DFT results

According to PET-OMat-S (machine-learned potential), the (001) surface of gallium dichloride (space group Pnna, No. 52) (14.2 Å film) has a surface formation energy of 0.0 J/m^2.
At the DFT (PBEsol) level, the (100) surface of Ir3V (space group I4/mmm, No. 139) (3.8 Å film) shows a WF of 5.1 eV.
According to DFT-LDA, a neutral Bi vacancy in YPtBi (space group F-43m) (24-atom cell, from the pure elements) (remark: doubtful: it includes the strain energy of another functional's geometry) has a defect formation energy of 3.7 eV.
According to DFT (PBE), the (001) surface of eta-Sn4Au (space group Ccce, No. 68) (6.6 Å film) has a surface formation energy of 0.4 J/m^2.
According to optB88-vdW, NiPtRu2 (space group Pmmm, No. 47) (remark: without LO-TO splitting) has a highest Γ-point phonon frequency of 211 1/cm.
According to DFT (PBE), molybdenum tetraboride (space group Immm, No. 71) has a formation enthalpy of -0.2 eV per atom.
At the DFT (r2SCAN) level, the (110) surface of TiZrN2 (space group P4/mmm, No. 123) (4.4 Å film) shows a WF of 2.4 eV.
Measurements on Cu3Se2 (P-421m) find a formation enthalpy of -94.6 kJ/mol, or -0.1961 eV/atom (powder, 298.15 K, EMF). According to DFT (PBEsol), umangite (Cu3Se2) has a formation enthalpy of -0.1 eV per atom.